r2SCAN meta-GGA predicts that SrPt2Sb2 (space group I4/mmm) has a ⟨q_Bader⟩(Sr) of 1.46 e, a ⟨q_Bader⟩(Pt) of -0.95 e and a ⟨q_Bader⟩(Sb) of 0.21 e.
r2SCAN meta-GGA gives orthorhombic Nb2HfGe (space group Cmcm) a CIELAB lightness L* of 79, a CIE 1976 a* coordinate of 1, a CIELAB b* of 5 and a chroma C* of 5.
r2SCAN meta-GGA predicts that tetragonal IrZr2Si2 (space group P4/mbm) has a σ_abs/V for a small spherical nanoparticle in water at λ = 400–700 nm of 9.3 μm²/μm³ and a σ_abs/V for a small spherical nanoparticle in water at λ = 700–1350 nm of 3.0 μm²/μm³.
r2SCAN+rVV10 predicts that PbS (space group Pnma) has an EFG Vzz (Pb) of -13.6 ×10²¹ V/m², a Pb quadrupolar asymmetry parameter ηQ of 0.22, an EFG Vzz (S) of -1.44 ×10²¹ V/m², a S quadrupolar asymmetry parameter ηQ of 0.06, a S quadrupolar coupling constant CQ (absolute value) of 2.42 MHz and a position of the highest-frequency peak in the sulfur NQR spectrum of 1.21 MHz.
r2SCAN+rVV10 predicts that Hg2PaF7 (space group Cc) has a Hg 5d electron count per atom (filled states) of 9.9, a band center ε_5d − E_VBM of occupied Hg states of -4.65 eV, a Pa 6d electron count per atom (filled states) of 1.3, a band center ε_6d − E_VBM of occupied Pa states of -4.75 eV, a Pa 5f electron count per atom (filled states) of 1.3 and a band center ε_5f − E_VBM of occupied Pa states of -3.62 eV.
r2SCAN meta-GGA gives orthorhombic AuSr2F6 (space group Cmce) a c-axis electron effective mass of 49 mₑ.
r2SCAN+rVV10 predicts that La4Pd3Sb8 (space group P-4m2) has a density of states at the Fermi level of 0.63 per eV per atom.
r2SCAN meta-GGA gives orthorhombic IrSc3Y3Ge2 (space group Amm2) a cell volume per atom of 22.9 Å³/atom.
r2SCAN meta-GGA gives orthorhombic YF3 (space group Cmcm) a cell volume per atom of 12.0 Å³/atom. As measured, YF3 (Pnma) has a volume of 11.95 Å³/atom (diffraction).
r2SCAN meta-GGA gives orthorhombic Ir2SrB2 (space group Fddd) a ⟨V_Bader⟩(Sr) of 16.8 Å^3, a ⟨V_Bader⟩(Ir) of 20.8 Å^3 and a ⟨V_Bader⟩(B) of 9.1 Å^3.
r2SCAN meta-GGA gives orthorhombic Sn3Ni4Y2 (space group Cmce) an Y 4d electron count per atom (filled states) of 2.2, a centroid of the occupied Y 4d PDOS (EF = 0) of -2.59 eV, a Ni 3d electron count per atom (filled states) of 8.9, a centroid of the occupied Ni 3d PDOS (EF = 0) of -1.91 eV, a Sn 5s electron count per atom (filled states) of 1.4 and a centroid of the occupied Sn 5s PDOS (EF = 0) of -8.19 eV.
r2SCAN meta-GGA gives tetragonal AuRhZr (space group I4mm) a real dielectric function ε1(633 nm) of 13 and an imaginary part of the dielectric function at 633 nm of 11.